Within DD-RSH-CAM, Mg6CdS7 (R3m) is found to have a calculated bandgap energy of 4.34 eV.

Within PBEsol+U, ZnHg4SSe4 (R3m) (using the Cd4ZnSSe4 cell parameters) is found to have a calculated bandgap energy of 0.00 eV.

In experiments on unstrained InSb (F-43m), the band gap is 0.16 eV. indium antimonide-IV (Cmcm) (under uniaxial strain of +2.4% in the [100] direction, other dimensions fixed) was studied in DFT (PBEsol), where its calculated bandgap energy equals 0.00 eV.

ZnBeGe2Sb3P (P1) (using the BeZnSi2Sb3P cell parameters) was studied in HSE06 hybrid DFT, where its calculated bandgap energy equals 0.66 eV.

Within HSE06 hybrid DFT, Cd6STe5 (C222) is found to have a calculated bandgap energy of 1.48 eV.

PtBa3O4 (I4/mmm) (+1% equibiaxial strain in (001)) was studied in DD-r²SCANH, where its calculated bandgap energy equals 3.73 eV.

Ti2ZrZn (P4mm) was studied in DFT-LDA, where its calculated bandgap energy equals 0.00 eV.

InSnRbBr4Cl2 (C2) was studied in r2SCAN meta-GGA, where its calculated bandgap energy equals 2.51 eV.

InAlZnTi3 (I4/mmm) was studied in OFR2, where its calculated bandgap energy equals 0.00 eV.

Within HSE06 hybrid DFT, Ta4InGeN2 (P-6m2) (on the lattice of V4InGeN2) is found to have a calculated bandgap energy of 0.00 eV.

Within HSEsol, Ru2Co2PtNi (P4/mmm) is found to have a calculated bandgap energy of 0.00 eV.

Within LC-ωPBE, Ga2PBi (P-4m2) is found to have a calculated bandgap energy of 4.11 eV.